Simulation summary

r2SCAN gives the (100) surface of CdSn4Te5 (space group I4/mmm) (8.8 Å film) a surface energy γ of 0.2 J m⁻². BEEF-vdW predicts that the (010) facet of ordered Hg₀.₂₅Zn₀.₇₅Te (space group Cm) (d_slab = 4.4 Å) has a VBM depth below vacuum of 5.5 eV. MACE-MPA-0 (machine-learned potential) predicts that the (101) facet of Ir₈Pt (space group I4/mmm) (d_slab = 3.5 Å) has a surface energy γ of 2.6 J m⁻². PBEsol gives MnFe₂Al₃ (space group P4/mmm) a transverse sound velocity vt of the polycrystalline aggregate of 4.151 km s⁻¹ and a Debye temperature ΘD from the average sound velocity of 602.7 K. r2SCAN gives the (100) facet of Zr₂Rh₂Ag (space group P4/mbm) (d_slab = 3.7 Å) an average nearest-neighbour interatomic distance of 2.584 angstrom, a slab thickness between the outermost nuclei of 2.408 angstrom and a closest atom–atom distance of 2.503 angstrom. HSE06 predicts that S substituting for O (next to 2 Nb and 1 V) in VNbO4 (space group P2/c) (1 in 16) has a ΔE_sub of 4.2 eV. HSE06 predicts that Sn₂SiSeS₃ (space group Cm) has a ΔEf of -0.5 eV atom⁻¹. r2SCAN predicts that a neutral missing Se atom (VSe) (site 2 of 2) in ordered CdSe₀.₆Te₀.₄ (space group I4̄m2) (supercell of 30 atoms) has a computed widest band gap in the vicinity of the Fermi level of 1.407 eV and a computed energy of the lowest unoccupied state relative to the highest occupied state of 1.407 eV. In experiments on CdSe0.6Te0.4 (hexagonal, P63mc), the band gap is 1.55 eV (film, optical absorption).